Computed values

Compound; Space group; Functional; Result; observed
monoclinic K₂FeF₅; C2/m, No. 12; r2SCAN meta-GGA; largest spin moment on one atom 4.250 μB; K2FeF5 (Pna21): ordered moment 3 μB (for Fe, extrapolated to 0 K)
SrCo7O9; P4/mmm; r2SCAN meta-GGA; largest spin moment on one atom 2.380 μB; -
triclinic Na₂Co₅Ge₄O₁₄; P1̄, No. 2; PBE+U; largest spin moment on one atom 2.740 μB; -
CdCl2-type CoCl₂; R3̄m, No. 166; DFT-LDA; "largest spin moment on one atom 2.378 μB; shear modulus (Hill average) 11.66 GPa; Young's modulus (Hill average) 31.70 GPa; elastic constant C11 74.89 GPa; elastic constant C12 51.12 GPa; elastic constant C13 18.91 GPa"; ordered moment 3 μB (for Co, by neutron diffraction)